BaSrZr2O6 (space group P4/mmm) by GGA-PBE → heat of formation -3.28 eV per atom
rhombohedral ScAlO3 (space group R3m) by HSE06 → computed lowest direct band-gap energy E_dir 6.272 eV
orthorhombic Fe3Pd5 (space group Pmm2) by MACE-MPA-0 (machine-learned potential) → lowest Γ-point phonon frequency excluding acoustic modes (imaginary reported as negative) 61.14 cm⁻¹
trigonal InGa2BAs4 (space group P3m1) by MACE-MPA-0 (machine-learned potential) → heat of formation -0.03 eV per atom
PbSrTi2O6 (space group P4/mmm), on the lattice of PbCaTi2O6 by GGA-PBEsol (remark: doubtful) → electron effective mass 0.59 m_e
NbVC (space group P3m1), +4.5% biaxial strain in the (11-20) plane by vdW-DF-cx → density of states N(E) averaged over approximately E_F ± 0.2 eV 0.513 states/eV per atom, E_strained − E_unstrained 66.53 meV atom⁻¹, average in-plane stress (tensile positive) 18.01 GPa
trigonal Mo2Se3Te (space group P3m1), -0.5% uniaxial deformation along [11-20] by HSE06@PBE → computed band gap 1.01 eV; vs experimental value: Mo2Se3Te (alloy, P63/mmc): optical gap 1.42 eV (1 layer, photoluminescence peak)
orthorhombic MnFe2Ni5 (space group C222), +3% equibiaxial strain in (001) by LDA → net magnetic moment μ 1.43 μB/atom
orthorhombic Mn3PtZn4 (space group Cmmm), spin-restricted by GGA-PBEsol → density of states N(E) averaged over approximately E_F ± 0.4 eV 1.118 states/eV per atom
trigonal ReTiS2Se2 (space group P3m1), under an applied pressure of 1.5 GPa by PBE+D3(BJ) → average volume per atom 18.4 A^3/atom
hexagonal HfN (space group P63/mmc), +1.5% equibiaxial strain in (0001) by GGA-PBE (remark: doubtful: the k-mesh, or the interpolation on it, may be too coarse) → density of states N(E) averaged over approximately E_F ± 0.2 eV 0.246 states/eV per atom, Fermi velocity averaged over the Fermi surface 5.203 10⁵ m/s
monoclinic PdNi7Ge7Si (space group Pm), +0.8% equibiaxial strain in (001) by SevenNet-l3i5 (machine-learned potential) → average volume per atom 13.8 A^3/atom
cubic GaP (space group Pa-3) by GGA-PBEsol → compression modulus 81 GPa; vs experimental value: GaP (F-43m): bulk modulus 88.7 GPa
monoclinic Na2FeS2O6 (space group C2/m) by PBE+U → average volume per atom 12.9 A^3/atom
orthorhombic CsCu2Br3 (space group Cmcm), -0.5% uniaxial deformation along [010] by GLLB-SC → electron effective mass 0.40 m_e
trigonal As2AlB3N6 (space group P3m1) by PBE+D3(BJ) → average volume per atom 10.9 A^3/atom
cubic Sc2MgTl (space group Fm-3m) by GGA-PBE (remark: without LO-TO splitting) → highest phonon wavenumber at q = 0 (without LO–TO splitting) 240 cm⁻¹
orthorhombic Pt3ZnO6 (space group Cmmm), +1.5% [100] uniaxial strain, lateral dimensions fixed by HSE06@PBE → computed lowest direct band-gap energy E_dir 1.293 eV
trigonal ZrTiS4 (space group P-3m1), +1% equibiaxial strain in (0001) by PBE+D3(BJ) → average volume per atom 20.2 A^3/atom
trigonal TiWTaC3 (space group P3m1) by PET-OMAD-S (machine-learned potential) → average volume per atom 10.4 A^3/atom
cubic NaLaTi2O6 (space group Fm-3m) by SevenNet-0 (machine-learned potential) → compression modulus 176 GPa
PbRu2ZrO6 (space group P4/mmm) by LDA → net magnetic moment μ 0.00 μB/atom
tetragonal EuTiO3, +1.2% equibiaxial strain in (001) by LDA → net magnetic moment μ 1.36 μB/atom; vs experimental value: unstrained EuTiO3 (perovskite, slightly tetragonal at low temperature, I4/mcm): saturation moment per atom 1.346 μB (powder, SQUID magnetometry)
Ba2CaSn3O9 (space group Amm2) by GGA-PBE → electron effective mass 0.17 m_e
W3MoSi8 (space group P2/m), +2.4% uniaxial strain along [001] by GGA-PBE → computed band gap 0.00 eV
hexagonal TaNb4N5 (space group P-6m2) by optB88-vdW → density of states N(E) averaged over approximately E_F ± 0.2 eV 0.102 states/eV per atom
monoclinic CuSbCl4 (space group P2/m), at the lattice parameters of CuSbBr4 by HSE06 → computed lowest direct band-gap energy E_dir 1.187 eV
tetragonal ScAg2 (space group I4/mmm), +1% uniaxial deformation along [110] by GGA-PBE → a 3.584 Å, c 8.941 Å, mass density 7.537 g/cm³, ⟨d_NN⟩ 2.927 Å, minimum distance from Ag to its nearest neighbors 2.927 Å, longest center-to-vertex distance in the Ag coordination polyhedron 2.985 Å; vs experimental value: unstrained ScAg2 (MoSi2 type, I4/mmm): a = 3.519, c = 8.992 Å
Cs2InBiCl6 (space group P4/mmm) by MACE-MPA-0 (machine-learned potential) → average volume per atom 36.6 A^3/atom
trigonal Ge3Si (space group P3m1), -0.75% equibiaxial strain in (0001) by GFN1-xTB (tight binding) → average volume per atom 23.4 A^3/atom
monoclinic Mg2Zn2SSe3 (space group Pm), at the lattice parameters of Cd2Zn2SSe3 by HSE06@PBE → computed band gap 2.57 eV
trigonal CoCu (space group P3m1), -0.75% equibiaxial strain in (0001) by GGA-PBE → a 2.492 Å, c 12.61 Å, mass density 8.996 g/cm³, ⟨d_NN⟩ 2.468 Å, minimum distance from Co to its nearest neighbors 2.422 Å, longest center-to-vertex distance in the Co coordination polyhedron 2.582 Å